First-principles data

When the (100) surface of ordered Ge$_{0.25}$Si$_{0.75}$ (Pmn2$_{1}$, no. 31) (5.8 Å film, hydrogen-capped) is calculated with HSE06@PBE, the valence band maximum below the vacuum level is 5.14 eV.

When the (11$\bar{2}$0) surface of SnGeSeTe (R3m, no. 160) (4.2 Å film) is calculated with HSE06@PBE, the valence band maximum below the vacuum level is 4.89 eV.

When neutral Sb on the Bi site (SbBi) (next to 4 Se and 2 Te) in a sheet of Bi$_{2}$InSbTe$_{3}$Se$_{3}$ (20-atom cell) is calculated with PBE, the valence band maximum below the vacuum level is 5.43 eV.

We ran HSE06 on the (101) surface of cooperite (platinous sulfide) (15.1 Å film) and found that its valence band maximum below the vacuum level is 6.13 eV.

When a freestanding sheet of ordered W$_{0.5}$Mo$_{0.5}$Te$_{2}$ (Cm, no. 8) (3 layers) is calculated with r²SCAN (remark: doubtful), the valence band maximum below the vacuum level is 4.83 eV.

We ran PBEsol on the (010) surface of GeSiO4 (Cmmm) (9.2 Å film) and found that its valence band maximum below the vacuum level is 7.56 eV.

We ran PBEsol+D3 on the (010) surface of AlGaPAs (Pmc2$_{1}$, no. 26) (13.6 Å film) and found that its valence band maximum below the vacuum level is 5.17 eV.

We ran PBEsol on the (110) surface of B2 muriate of potash (Pm$\bar{3}$m, no. 221) (7.9 Å film) and found that its valence band maximum below the vacuum level is 5.52 eV. Experimentally, KCl (Fm-3m) has an ionisation energy of 8.6 eV (slow-electron absorption).

When a freestanding sheet of BiSbTe$_{3}$ (R3m, no. 160) (1 layer) is calculated with HSE06+D3(BJ) (remark: doubtful), the valence band maximum below the vacuum level is 5.43 eV.

When the (100) surface of BaBiO2Cl (Cmcm) (5.8 Å film) is calculated with r2SCAN+D3(BJ), the valence band maximum below the vacuum level is 6.46 eV.

When the (11-20) surface of InGaP2 (P3m1) (6.1 Å film) is calculated with HSE06@PBE, the valence band maximum below the vacuum level is 5.95 eV.

We ran PW91 on the (11$\bar{2}$0) surface of InGaAsSb (P3m1, no. 156) (6.5 Å film) and found that its valence band maximum below the vacuum level is 4.83 eV.